Q: What does r2SCAN give for trigonal Sr<sub>3</sub>ZrTiRuO<sub>9</sub> in P3m1, no. 156 (-1.6% uniaxial strain along [0001])?
A: The total magnetic moment per atom is 0.13 μB per atom.

Q: What does r2SCAN give for a sheet of BiSbSe3 (remark: doubtful)?
A: The IP is 5.84 eV.

Q: What does PBE give for Zr3TiO8 in I-42m (-1% biaxial strain in the (001) plane)?
A: The unit-cell parameter a is 5.019 Å, the c lattice constant is 10.63 Å, the calculated density is 5.574 g/cc, the average distance from each atom to its closest neighbor is 1.978 Å, the shortest O–neighbor distance in the first coordination shell is 1.854 Å and the distance from O to its farthest first-shell neighbor is 2.236 Å.

Q: What does AM05 give for monoclinic GaAl<sub>2</sub>PAs<sub>2</sub> in Cm, no. 8 (-2.25% biaxial strain in the (001) plane, other dimensions held)?
A: The computed band gap is 1.25 eV.

Task: estimate the r2SCAN result for monoclinic GaAlO<sub>3</sub> in Cm, no. 8.
Answer: average volume per atom 10.0 Å^3/atom

Task: estimate the MACE-MPA-0 (machine-learned potential) result for trigonal Hf<sub>5</sub>MoC<sub>4</sub> in P-3m1, no. 164.
Answer: ΔE<sub>f</sub> -0.58 eV atom⁻¹

Task: estimate the HSE06@PBE result for AlBN2 in P3m1 (+3% biaxial strain in the (0001) plane, other dimensions held).
Answer: computed minimum direct band gap 5.420 eV

Task: estimate the PBEsol result for tetragonal SrZrN<sub>2</sub> in P4/nmm, no. 129 (at 20 GPa).
Answer: hole conductivity effective mass (directional harmonic mean) 0.424 m₀

Q: What does PBEsol give for YTiO3 in P63/mmc (on the lattice of YScO3)?
A: The density of states within about 0.2 eV of the Fermi energy is 0.544 states/eV per atom, the degree of spin polarisation around E<sub>F</sub> is 46.89 % and the maximum local spin moment is 0.193 μ_B.
In experiments on unstrained YTiO3 (Pnma), the ordered moment is 0.753 μB (for Ti, 2 K, neutron powder diffraction).

Q: What does PBE give for rhombohedral Li<sub>2</sub>HCl in R-3m, no. 166 (+3% uniaxial strain along [1-100])?
A: The computed band gap is 3.76 eV.

Q: What does r2SCAN give for rhombohedral Cd<sub>2</sub>Zn<sub>3</sub>Se<sub>2</sub>Te<sub>3</sub> in R3m, no. 160?
A: The m<sub>e</sub>* is 0.11 m₀.

Q: What does rev-vdW-DF2 give for h-BN in P63/mmc (-3% biaxial strain in the (0001) plane, other dimensions held)?
A: The average distance from each atom to its closest neighbor is 1.407 Å, the shortest B–neighbor distance in the first coordination shell is 1.407 Å and the distance from B to its farthest first-shell neighbor is 1.407 Å.

Task: estimate the PBEsol result for cubic NaI (sodium iodide) in Fm-3m, no. 225 (remark: without LO-TO splitting).
Answer: ω<sub>max</sub>(Γ) 120 1/cm
In experiments on NaI (Fm-3m), the highest zone-centre phonon is 115 cm⁻¹ (film, far-infrared transmission).

Q: What does PET-OMat-S (machine-learned potential) give for Ge3Hf3N8 in P-6?
A: The average volume per atom is 14.9 Å^3/atom.

Q: What does optB88-vdW give for Re4S5Se3 in Pm (-4.5% biaxial strain in the (001) plane)?
A: The density of states within about 0.4 eV of the Fermi energy is 0.281 states/eV per atom.

Q: What does MS2 give for LaYH6O6 in P-6 (-2.4% biaxial strain in the (0001) plane)?
A: The m<sub>e</sub>* is 0.57 m₀.